compound  symmetry  case  expt.  method  remark  result
CdPd11Au6In6Sn6  P31m  -  -  DFT (PBEsol)  -  density of states within about 0.4 eV of the Fermi level 0.369 states/eV per atom
HfTiGa2As2  C2  (100) surface, 6.7 Å film  -  DFT (PBE)  -  density of states within about 0.2 eV of the Fermi level 0.670 states/eV per atom
Ti2CN  R-3m  (10-10) surface plane, film 3.5 angstroms in thickness  -  DFT (PBE)  -  work function 3.23 eV
indium monotelluride  -  neutral indium vacancy defect (v_In) in a sheet, 36-atom supercell  -  HSE06+D3(BJ)  -  electron affinity 5.62 eV
HgP4  P21/c  (0 1 0) surface plane, film 13.0 angstroms in thickness  -  r2SCAN+rVV10  -  surface energy 0.85 J/m2
HfZrS4  C2/m  sheet, 1 layer  -  HSE06 hybrid DFT  -  theoretical band gap 1.91 eV
potassium aluminum molybdate  P-3m1  -  a = 5.545, c = 7.07 Å, density 3.4 g/cm³ (X-ray density)  DFT (PBE)  -  lattice constant a 5.609 Å; lattice constant c 7.330 Å; density 3.209 g/cm³; mean distance to the nearest neighbour 1.879 Å; shortest distance between two atoms 1.734 Å
SiGe  R-3m  (11-20) surface, 3.9 Å film, hydrogen-capped  -  DFT (PBEsol)  -  ionization energy 4.97 eV
sodium bismuth sulfide  R-3m  (11-20) surface plane, film 4.1 angstroms in thickness  -  revPBE+D3(BJ)  -  electron affinity 2.41 eV
boron nitride  P-6m2  -  BN (F-43m): volume 5.91 Å³/atom (diffraction)  DFT-LDA  -  volume 8.7 Å³/atom
CuBiOTe  P4/nmm  (1 0 0) surface plane, film 4.0 angstroms in thickness  -  r2SCAN meta-GGA  doubtful: it includes the strain energy of another functional's geometry  surface energy 0.33 J/m2
In2GaAs2Sb  P3m1  neutral Sb vacancy, 24-atom cell  -  LAK  -  density of states within about 0.4 eV of the Fermi level 0.121 states/eV per atom